First-principles data

S1 Sb2 Te2 [Cm]
functional: SevenNet-0+D3(BJ) (machine-learned potential)
remark: without LO-TO splitting
top optical phonon: 255 cm-1

ErDyMnB2 [Pnma]
functional: PBE
lattice constant a: 6.591 Å
lattice constant b: 5.157 Å
lattice constant c: 10.08 Å

As1 B1 In1 P1 [R3m]
functional: revPBE+D3
energy of formation: 0.2 eV/atom

Al1 Ga1 O3 [R3m]
functional: PBE+D3(BJ)
computed smallest direct gap: 1.943 eV
experiment: Al1 Ga1 O3 (alloy, R-3c): band gap = 6.45 eV (film, XPS energy-loss onset)

Y3In3AlGaN8 [Cm]
functional: LDA
volume: 12 Å³/atom

Cl6 Lu1 Y1, free-standing 2D crystal, in-plane εxx = εyy = +1.5%
functional: PBEsol
energy relative to the unstrained cell: 1.763 meV/atom
mean in-plane stress, positive in tension: 0.378 N/m

Bi2 Ge1 Se2 Te2 [R3m]
functional: LDA
remark: doubtful: the gap is so narrow that the bands may be inverted
mean electron mass: 0.11 m_e

K2 Nb1 O6 Ta1 [Pm], under biaxial strain of -4.5% in the (001) plane, other dimensions fixed
functional: PBEsol
remark: doubtful
hole mass (harmonic mean over directions): 1.374 m_e

Ca4AsBiO [I4mm]
functional: PBE
energy of formation: -1.6 eV/atom

Mo1 S8 Sn1 Ti2 [P3m1]
functional: PBE+D3(BJ)
volume: 19 Å³/atom

Hf3 Nb4 [Fmm2]
functional: LDA
remark: doubtful: it includes the strain energy of another functional's geometry
energy of formation: 0.1 eV/atom

Cd1 Hg3 Mg1 Te6 Zn1 [P1], +3.6% axial strain along [010] at fixed cross-section
functional: r2SCAN
energy relative to the unstrained cell: 7.858 meV/atom
uniaxial stress, positive in tension: 2.077 GPa

TiBr2, sheet, +2.4% uniaxial strain along a shortest lattice vector, other dimensions held
functional: LDA
remark: doubtful: the gap is so narrow that the bands may be crossed or inverted
computed band gap: 0.1 eV

ScAlN2 [Pna21], at 9 GPa
functional: PET-MAD-S 1.6 (machine-learned potential)
enthalpy relative to the P4/mmm structure: 10.46 meV/atom

Pb2MoWO8 [I-4], -1% uniaxial strain along [110]
functional: PBEsol
volume: 15 Å³/atom

O5 Ta2 [Pmm2], (001) plane strained biaxially by +3.6%
functional: PBEsol
lattice constant a: 3.972 Å
lattice constant b: 7.574 Å
lattice constant c: 6.070 Å
density: 8.037 g/cm³
mean distance to the nearest neighbour: 1.963 Å
shortest distance from O to its first shell of neighbours: 1.922 Å
experiment: unstrained O5 Ta2 (rhombic): density = 8.2 g/cm³

Ge1 O7 Sc2 Si1 [Cm]
functional: PBE
energy of formation: -2.8 eV/atom

K2Ag2SeTe [P4mm], -1% biaxial strain in the (001) plane
functional: PBEsol
lattice constant a: 4.529 Å
lattice constant c: 7.827 Å
density: 5.178 g/cm³
mean distance to the nearest neighbour: 2.986 Å
shortest distance from Se to its first shell of neighbours: 2.794 Å
longest distance from Se to its first shell of neighbours: 2.794 Å

ordered Sn₀.₂₅Si₀.₇₅O₂ [Cmmm], cell parameters taken from GeSi₃O₈
functional: PBEsol
computed smallest direct gap: 4.399 eV

As1 Ga2 In2 Sb3 [Pm], under biaxial strain of -3% in the (100) plane, other dimensions fixed
functional: r2SCAN
energy relative to the unstrained cell: 23.21 meV/atom
mean in-plane stress, positive in tension: -4.317 GPa

ordered Mg₀.₅Zn₀.₅S [Cm], (001) plane strained biaxially by +2.4%
functional: r2SCAN
longest distance from Zn to its first shell of neighbours: 2.384 Å
strain normal to the (001) plane: -1.861 %

Ti2CN [R-3m], +4.5% uniaxial strain along [1-100]
functional: PET-MAD-S 1.6 (machine-learned potential)
energy relative to the unstrained cell: 24.72 meV/atom
uniaxial stress, positive in tension: 17.82 GPa

hexagonal Y2O2S [P-3m1]
functional: LDA
mean electron mass: 0.67 m_e

ordered Ge₀.₇Si₀.₃ [R3m]
functional: PET-OMAD-S (machine-learned potential)
energy of formation: 0.0 eV/atom